First-principles data

With GGA-PBEsol, we obtain for B4CrMn (Pmmm, no. 47) (remark: not the ground state) a mean density of states in a window of roughly ±0.4 eV centred on EF of 0.566 states/eV per atom and a maximum site-projected spin moment of 1.857 μB.
Calculations on NbO4W (I-4m2, no. 119) with r²SCAN yield an E_f of -2.3 eV atom⁻¹.
Calculations on Co3Ni2Si10 (C2/m, no. 12) ([010], [001] shear strain component = +0.75%) with r²SCAN yield a mean density of states in a window of roughly ±0.4 eV centred on EF of 0.193 states/eV per atom.
Calculations on Mo3NbS4Se4 (P3m1, no. 156) with r2SCAN+rVV10 yield a mean density of states in a window of roughly ±0.4 eV centred on EF of 0.196 states/eV per atom.
Calculations on CsLaTi2Se6 (P-6m2) with GGA-PBEsol yield a calculated band gap of 0.0 eV.
Calculations on C3GePb4 (Cm, no. 8) with SevenNet-0 (machine-learned potential) yield an atomic volume of 22 Å^3/atom.
With AM05, we obtain for B2 AlNi (Pm-3m, no. 221) a K0 of 174 GPa. In experiments on it, the bulk modulus is 166 GPa.
Calculations on double perovskite MgMoO6Sr2 (I4/m, no. 87) (uniaxial strain ∥ [100]: +2.4%) with r2SCAN+D3(BJ) yield an atomic volume of 12 Å^3/atom. Experimentally, unstrained MgMoO6Sr2 (P-1) has a volume of 12.27 Å³/atom (diffraction).
With GGA-PBEsol, we obtain for O9Pb3Ti2Zr (Cmmm, no. 65) (P = 7.5 GPa) a directionally averaged hole effective mass (harmonic mean) of 0.429 mₑ.
With DFT-LDA, we obtain for wurtzite InN a lowest zone-center optical phonon frequency (negative if imaginary) of 85.24 cm^-1.
Calculations on AgBaFTe (P4/nmm, no. 129) with SevenNet-l3i5 (machine-learned potential) yield an E_f of -2.0 eV atom⁻¹.
With DFT-LDA, we obtain for a free-standing 2D crystal of BiSbSeTe2 (remark: doubtful) a conduction band minimum below the vacuum level of 4.8 eV.
Calculations on BaMn2O5Y (P4/mmm, no. 123) (+2.4% strain along the [001] axis, no transverse cell relaxation) with GGA-PBEsol (remark: not the ground state) yield a mean density of states in a window of roughly ±0.2 eV centred on EF of 0.254 states/eV per atom, a spin polarization ratio near the Fermi energy of 27.25 %, a maximum site-projected spin moment of 3.658 μB, an elastic strain energy of 2.047 meV atom⁻¹ and a uniaxial stress σ (positive in tension) of 2.889 GPa. In the lab, unstrained BaMn2O5Y (P4/nmm) shows an ordered moment of 2.91 μB (for Mn, powder neutron diffraction).
Calculations on GaNbO4 (P2/m, no. 10) with MACE-MPA-0 (machine-learned potential) (remark: doubtful: it includes the strain energy of another functional's geometry) yield an E_f of -2.2 eV atom⁻¹.
Calculations on BInN2 (P3m1, no. 156) with r²SCAN yield a calculated direct gap Eg,dir of 1.036 eV.
With DFT-LDA, we obtain for ordered AlAs0.5P0.5 (P3m1, no. 156) a Voigt–Reuss–Hill shear modulus of 42.18 GPa, a VRH Young's modulus of 108.0 GPa, a C11 of 144.7 GPa, a C12 of 57.59 GPa and a C13 of 42.29 GPa.
Calculations on NaNbO3 (R3c) with r²SCAN yield a calculated direct gap Eg,dir of 3.333 eV. When NaNbO3 (Pbcm) is measured, the smallest direct gap is 4.45 eV (295 K, spectroscopic ellipsometry).
With revTPSS, we obtain for a free-standing 2D crystal of GeSe (uniaxially strained by +3% along a shortest lattice vector, transverse dimensions unchanged) a calculated band gap of 1.1 eV.
With DFT-LDA, we obtain for ordered Rb0.5Na0.5PbCl3 (P4/mmm, no. 123) a lattice parameter a of 5.488 Å, a lattice constant c of 11.01 Å, a crystal density of 3.684 g cm⁻³, a mean nearest-neighbor separation of 2.970 Å, a minimum distance from Cl to its nearest neighbors of 2.743 Å and a first-shell Cl bond distance (max.) of 2.761 Å.
With r²SCAN, we obtain for Al2GaSb3 (Imm2, no. 44) an E_f of -0.2 eV atom⁻¹.
With PW91, we obtain for a sheet of ScFeCl6 (+1% biaxial strain in its plane) a net magnetic moment μ of 0.6 μ_B/atom.
Calculations on NbO8Ti3 (P2/m, no. 10) with r²SCAN yield a lattice parameter a of 4.665 Å, a lattice parameter b of 2.975 Å, a lattice constant c of 9.336 Å, a crystal density of 4.671 g cm⁻³, a mean nearest-neighbor separation of 1.972 Å and a ∠(a, c) of the conventional cell of 90.52 degrees.
With DFT-LDA, we obtain for CuIn2GeO6 (P-6m2) (+3% biaxial strain in the (11-20) plane, other dimensions held) a mean nearest-neighbor separation of 1.966 Å, a minimum distance from In to its nearest neighbors of 2.125 Å and a first-shell In bond distance (max.) of 2.440 Å.
Calculations on half-Heusler NiSnTi (F-43m, no. 216) with MACE-MPA-0+D3(BJ) (machine-learned potential) yield an E_f of -0.6 eV atom⁻¹.